{"formula": "Na2AlBS4", "sg": "P2/c", "xc": "r2SCAN+rVV10", "magnetic moment [Bohr magnetons per atom]": 0.0}
{"formula": "Sc2GaF9", "sg": "P-3m1", "xc": "hybrid DFT (HSE06)", "calculated smallest direct band-gap energy E_g,dir [eV]": 9.10}
{"formula": "Pb2SeI2", "sg": "P-3m1", "xc": "r2SCAN+rVV10", "remark": "without LO-TO splitting", "highest optical phonon frequency at Γ [cm⁻¹]": 136}
{"formula": "BeAl2Po4", "sg": "I-4", "xc": "r2SCAN+rVV10", "static k value": 11}
{"formula": "KCu4S3", "sg": "Cmcm", "experiment": "KCu4S3 (tetragonal, P4/mmm): density = 4.565 g/cm³ (X-ray density)", "xc": "r2SCAN+rVV10", "mass density [g/cm^3]": 4.47, "formation energy with respect to competing phases [meV per atom]": 40, "energy of cohesion [eV per atom]": 3.82, "electronic DOS g(E_F) [per eV per atom]": 0.28}
{"formula": "Hf2N2S", "sg": "P-3m1", "xc": "r2SCAN+rVV10", "lowest Γ-point optical vibrational wavenumber [cm⁻¹]": 122, "frequency of the highest optical mode at the Γ point (LO–TO splitting included) [cm⁻¹]": 702, "average frequency of the IR-active modes [cm⁻¹]": 231}
{"formula": "Lu3S4", "sg": "I4/mmm", "xc": "PBEsol with the coupling to phonons", "Sommerfeld coefficient [mJ/(mol K²)]": 4.31}
{"formula": "Rb4ZrTe3Se", "sg": "Pnma", "case": "gap: HSE06, wavelength: 589, thickness: 500", "xc": "r2SCAN with independent particles and HSE06's gap, at long wavelengths", "static refractive index in the independent-particle approximation": 2.06, "zero-frequency birefringence at the independent-particle level": 0.042}
{"formula": "Ag2SeO4", "sg": "P31m", "xc": "r2SCAN, averaged at 300 K", "mean hole effective mass m_h* [m₀]": 1.44}
{"formula": "BaSrPd", "sg": "P213", "xc": "r2SCAN+rVV10", "atomic volume [A^3/atom]": 38}
{"formula": "NbB2", "sg": "R-3m", "experiment": "NbB2 (P6/mmm): linear thermal expansion coefficient = 8 10⁻⁶/K (300 to 1300 K), linear thermal expansion coefficient = 5.51 10⁻⁶/K (polycrystal, in the basal plane, 298 to 1023 K, high-temperature X-ray diffraction), linear thermal expansion coefficient = 8.5 10⁻⁶/K (powder, along c, 300 K, high-temperature X-ray diffraction)", "xc": "r2SCAN, quasi-harmonic to first order", "average linear CTE at room temperature (r2SCAN) [ppm/°C]": 4.9, "average linear thermal expansion coefficient from 300 to 1000 K calculated with r2SCAN [ppm/°C]": 6.5, "average Grüneisen parameter at room temperature (r2SCAN)": 1.45, "coefficient of thermal expansion α_a in the a direction at room temperature calculated with r2SCAN [ppm/°C]": 4.2, "r2SCAN b-axis CTE at room temperature [ppm/°C]": 4.2, "α_c (300 K, r²SCAN) [ppm/°C]": 6.2}
{"formula": "Cu2Sb-type MnFeAs", "experiment": "ordered moment = 3.6 μB (Cu2Sb type, for Mn, M(II) site, mainly Mn)", "xc": "DFT (r2SCAN)", "maximum magnetic moment on an individual atom [μ_B]": 3.95, "modulus of the electron spin polarization P(E_F) [%]": 0.0}
{"formula": "Cs2RhTlH6", "sg": "Fm-3m", "xc": "r2SCAN+rVV10", "formation energy from the elements [eV per atom]": -0.3}
{"formula": "Ba4Bi5Te3", "sg": "P4/mmm", "xc": "DFT (r2SCAN)", "atomic volume [A^3/atom]": 38}
{"formula": "LiCa3NbN4", "sg": "C2/c", "xc": "an independent-particle absorption spectrum (r2SCAN, shifted to HSE06's gap)", "birefringence Δn at 589 nm": 0.077, "RI at 589 nm": 2.40, "calculated offset of the absorption edge above E_g [eV]": 0.92}
{"formula": "Zr2SiSb3", "sg": "P-4m2", "xc": "phonons alone in PBEsol, at 300 K", "electronic mean free path ℓ at room temperature [nm]": 10.8}
{"formula": "CsSb4F13", "sg": "C2", "xc": "DFT (r2SCAN)", "formation energy from the elements [eV per atom]": -2.6}
{"formula": "LiBeGe", "sg": "F-43m", "xc": "DFT-PBE", "magnetic moment [Bohr magnetons per atom]": 0.0}
{"formula": "Tl5Se3", "sg": "I4/mcm", "xc": "DFT (r2SCAN)", "atomic volume [A^3/atom]": 29}
{"formula": "Ca3SbN", "sg": "P63/mmc", "xc": "hybrid DFT (HSE06)", "formation energy from the elements [eV per atom]": -1.1}
{"formula": "SrNdBi6", "sg": "Fm-3m", "xc": "PET-OMat, quasi-harmonic to first order (on a structure that the potential relaxed and DFT didn't)", "orientationally averaged coefficient of linear thermal expansion α at room temperature from a machine-learned interatomic potential [ppm/°C]": 32.7, "Grüneisen γ (300 K, ML potential)": 3.51, "linear thermal expansion coefficient along the a axis at room temperature from a machine-learning potential [ppm/°C]": 32.7, "linear thermal expansion coefficient along the b axis at room temperature from a machine-learned potential [ppm/°C]": 32.7, "coefficient of linear thermal expansion parallel to c at room temperature (machine learning force field) [ppm/°C]": 32.7}
{"formula": "CaCo2Ge2", "sg": "I4/mmm", "case": "wavelength: 633, thickness: 10", "xc": "DFT-PBEsol", "C*": 7, "fraction of incident solar radiation absorbed by a flat surface [%]": 47, "visible light transmittance of a 10 nm thick film [%]": 34, "photon-energy span of the hyperbolic band [eV]": 0.00}
{"formula": "LuTc4P2", "sg": "Cmmm", "xc": "DFT (r2SCAN)", "magnetic moment [Bohr magnetons per atom]": 0.0}
{"formula": "Sr2LaSbO6", "sg": "P21/c", "xc": "Boltzmann equation in r2SCAN", "BTE-calculated mean phonon thermal conductivity κ_ph at room temperature using the r²SCAN functional [W/m-K]": 2.26}